Compound	Space group	Case	Method	Result	measured
C4H2N10O7	Pc, No. 7	P = 3 GPa	DD-PBE0	computed E_g 4.2 eV	-
CrMoCN	P3m1	-1% biaxial strain in the (0001) plane	r2SCAN+rVV10	computed E_g 0.0 eV	-
Nb4HgAlC2	P-6m2, No. 187	-	DFT (PBEsol)	reflectance R at λ = 589 nm 47.19 %; index of refraction at 589 nm 3.480; optical constant k at λ = 589 nm 2.507; index of refraction at 193 nm 2.121; optical constant k at λ = 193 nm 2.387	-
C3H9Br2ISe	C2/c, No. 15	-	BEEF-vdW	computed lowest direct bandgap 2.408 eV	-
VS2	Pa-3, No. 205	-	HSE06+D3(BJ)	maximum atom-resolved spin moment 2.566 Bohr magnetons	-
BaSrHfS4	Cmcm, No. 63	-	rev-vdW-DF2	volume 27 Å^3/atom	-
Ti4CoAl3	Cm, No. 8	under biaxial strain of +1% in the (001) plane	r2SCAN meta-GGA	DOS within ~0.2 eV of E_F 0.861 states/eV per atom; strain energy per atom 1.641 meV per atom; mean in-plane stress (negative in compression) 1.756 GPa	-
Hf3In	P63/mmc, No. 194	-	MACE-MPA-0 (machine-learned potential)	compression modulus 112 GPa	-
C16H4I4N4	P-1	-	r2SCAN+D3(BJ)-ATM	volume 15 Å^3/atom	-
C14H8Se2	P21/c	+2% biaxial strain in the (100) plane	r2SCAN+D3(BJ)	a-axis length 11.84 angstrom; unit-cell edge length b 6.114 angstrom; lattice parameter c 8.330 angstrom; D_calc 1.948 g cm⁻³; mean distance to the closest neighbouring atom 1.226 angstrom; shortest Se–X distance (X in the first shell) 1.881 angstrom	C14H8Se2 (P21/c): a = 12.037, b = 6.025, c = 8.42 Å (on the paper's own axes)
Al6Si5	R-3c, No. 167	-	SCAN	average electron effective mass 0.24 m0	-
Cd2RhAl3	R-3m, No. 166	P = 10 GPa	HSE06 hybrid DFT	volume 16 Å^3/atom	-